formula & symmetry & system & theory & remark & highest zone-center phonon frequency [cm⁻¹] & experimental value \\
\hline
beta-MgCl$_{2}$ & P-3m1, no. 164 & under biaxial strain of +0.5% in the (0001) plane & r²SCAN+D3(BJ) & without LO-TO splitting & 347 & - \\
Pb2SnTiO6 & R3m & - & MACE-MPA-0 (machine-learned potential) & without LO-TO splitting & 720 & - \\
trigonal MoSiC$_{2}$ & P3m1, no. 156 & (10-10) biaxial strain, ε$_{∥}$ = +3%, ε$_{⊥}$ = 0 & DFT (PBEsol) & without LO-TO splitting & 733 & - \\
trigonal Cd$_{3}$S$_{2}$Se & P3m1, no. 156 & - & DFT (PBEsol) & without LO-TO splitting & 291 & - \\
PtIr3GeSi3 & Pm & - & MACE-MPA-0 (machine-learned potential) & without LO-TO splitting & 401 & - \\
trigonal Se & P3$_{1}$21, no. 152 & - & PBE+D3+SOC & doubtful: it relaxed to a cell whose proportions differ from the given one's by over 8%; without LO-TO splitting & 204 & highest zone-centre phonon = 233 cm⁻¹ (trigonal, vibrational spectroscopy) \\
CdFeSeTe & R3m & - & PET-OMat-S (machine-learned potential) & not the ground state; without LO-TO splitting & 178 & - \\
hexagonal InSn intermetallic & P6$_{3}$/mmc, no. 194 & under biaxial strain of +0.5% in the (11-20) plane & PBE+D3(BJ) & without LO-TO splitting & 123 & - \\
tetragonal In$_{2}$PAs & P-4m2, no. 115 & +1.5% [001] uniaxial strain & PET-OMAD-S (machine-learned potential) & without LO-TO splitting & 296 & - \\
AgGaSeTe & P4/mmm & - & r2SCAN meta-GGA & without LO-TO splitting & 160 & - \\
cubic KNaO (potassium sodium oxide) & F-43m, no. 216 & - & MACE-MPA-0 (machine-learned potential) & without LO-TO splitting & 229 & - \\
rhombohedral Zn$_{5}$SSe$_{2}$Te$_{2}$ & R3m, no. 160 & - & PET-MAD-S 1.6 (machine-learned potential) & without LO-TO splitting & 308 & - \\